Calculated properties

Experimentally, unstrained Rb (Im-3m) has a volume of 88.70 Å³/atom (90 K, diffraction). When bcc Rb (-1.6% biaxial strain in the (001) plane) is calculated with DFT (PBEsol) (remark: doubtful: the k-mesh, or the interpolation on it, may be too coarse), the volume is 87.3 Å³ per atom.
We ran DFT (PBEsol) on HfTi2N3 in I4/mmm (remark: doubtful) and found that its (ρλ)_c is 18.56 10⁻¹⁶ Ω m².
We ran r2SCAN meta-GGA on TaNb₂ in Fd3̄m, no. 227 and found that its bulk elastic modulus is 190 GPa.
We ran DFT (PBEsol) on NaLi3Te2 in Pn-3m and found that its electron effective mass m* is 0.37 m0.
When D022 NbAl₃ (at 5 GPa) is calculated with DFT (PBE), the density of states N(E) averaged over approximately EF ± 0.2 eV is 0.128 states/eV per atom.
When AlBNP in P3m1, no. 156 (+0.5% uniaxial strain along [11-20]) is calculated with DFT (PBEsol), the directional harmonic mean hole mass ⟨1/mh*⟩⁻¹ is 0.393 m0, the Hill-averaged shear modulus GH is 114.8 GPa, the VRH Young's modulus is 280.6 GPa, the strain energy per atom is 0.293 meV per atom and the uniaxial stress σ (positive in tension) is 1.676 GPa.
Measurements on unstrained CsAu (Pm-3m) find a band gap of 2.5 eV. We ran DFT (PBEsol) on CsAu in Pm-3m (+1.2% biaxial strain in the (110) plane) and found that its calculated Eg is 0.79 eV.
We ran DFT (PBE) on AgLi in I4₁/amd, no. 141 and found that its in-plane ρ0 × λ (⊥ c) is 12.41 10⁻¹⁶ Ω m² and its (ρλ)_c is 8.341 10⁻¹⁶ Ω m².